When ScOBr (Imma) is calculated with HSE06+D3(BJ), the mean atomic volume is 20.0 Å³/atom. Experimentally, ScOBr (Pmmn) has a volume of 20.36 Å³/atom (293 K, diffraction). When Pd3In (Pm-3m) is calculated with SCAN, the mean atomic volume is 15.8 Å³/atom. We ran OFR2 on cubic cesium sodium zinc fluoride Cs₂NaZnF₆ (Fm3̄m) (under an applied pressure of 4 GPa) and found that its mean atomic volume is 15.0 Å³/atom. When trigonal titanium oxide Ti₆O (P3̄1m) (ε_[0001] = +2.4%, uniaxial) is calculated with HSE06, the mean atomic volume is 15.3 Å³/atom. When unstrained Ti6O (P-31m) is measured, the volume is 15.43 Å³/atom (diffraction).